Experimentally, KO2 (I4/mmm) has a = 5.704 Å (low-temperature, CaC2 type, larger face-centred tetragonal cell). With DFT-PBE, we obtain for tetragonal potassium superoxide a cell parameter a of 3.964 angstrom and a unit cell dimension c of 6.764 angstrom.
Experimentally, LuFeO3 (Pnma) has a = 5.547, b = 7.565, c = 5.213 Å (diffraction, on the paper's own axes). With hybrid DFT (HSE06), we obtain for LuFeO3 orthoferrite a cell parameter a of 5.543 angstrom, a lattice parameter b of 7.586 angstrom and a unit cell dimension c of 5.209 angstrom.
With r2SCAN+D4, we obtain for Pb2V2O5(SeO3)2 (#2) a cell parameter a of 6.844 angstrom, a lattice parameter b of 7.173 angstrom, a unit cell dimension c of 9.822 angstrom, an α of 96.62 deg, a unit-cell angle β of 93.45 deg and a unit-cell parameter γ of 95.54 deg.
As measured, LaOs4Sb12 (Im-3) has a = 9.308 Å. With HSE06+D3, we obtain for skutterudite LaOs4Sb12 a cell parameter a of 9.180 angstrom.
Experiment gives Sr2RuO4 (I4/mmm) a = 3.87, c = 12.74 Å (K2NiF4 type). With DFT (r2SCAN), we obtain for layered perovskite Sr2RuO4 (I4/mmm) a cell parameter a of 3.895 angstrom and a unit cell dimension c of 12.665 angstrom.
Experimentally, P4S3 (Pnma) has a = 10.456, b = 9.548, c = 13.625 Å (diffraction, on the paper's own axes). With revTPSS, we obtain for alpha-P4S3 (Pnma) (remark: it relaxed far from the starting structure) a cell parameter a of 11.857 angstrom, a lattice parameter b of 10.627 angstrom and a unit cell dimension c of 18.639 angstrom.
Measurements on AlP (F-43m) find a = 5.47 Å (300 K). Calculations on cubic aluminum phosphide with optB86b-vdW yield a cell parameter a of 5.490 angstrom.
In the lab, Cs2SnBr6 (Fm-3m) shows a = 10.77 Å (K2PtCl6 type). With HSEsol, we obtain for vacancy-ordered double perovskite cesium hexabromostannate a cell parameter a of 10.826 angstrom.
As measured, TiCl2 (P-3m1) has a = 3.561, c = 5.875 Å. Calculations on CdI2-type titanium dichloride with r2SCAN+D3 yield a cell parameter a of 3.573 angstrom and a unit cell dimension c of 5.881 angstrom.
Experimentally, FeB (Pnma) has a = 5.501, b = 2.948, c = 4.06 Å (powder X-ray diffraction, on the paper's own axes). Calculations on beta-iron monoboride with r2SCAN+D3 yield a cell parameter a of 5.459 angstrom, a lattice parameter b of 2.917 angstrom and a unit cell dimension c of 4.033 angstrom.
As measured, Rb2CuVS4 (Fddd) has a = 5.448, b = 13.31, c = 23.431 Å (X-ray diffraction, on the paper's own axes). With DFT (LDA), we obtain for Rb2CuVS4 (Fddd) a cell parameter a of 5.297 angstrom, a lattice parameter b of 12.882 angstrom and a unit cell dimension c of 22.548 angstrom.
In the lab, Ba2GdInSe5 (Cmc21) shows a = 4.269, b = 18.79, c = 13.269 Å (153 K, diffraction, on the paper's own axes). With vdW-DF2, we obtain for Ba2GdInSe5 (Cmc21) a cell parameter a of 4.427 angstrom, a lattice parameter b of 19.655 angstrom and a unit cell dimension c of 13.777 angstrom.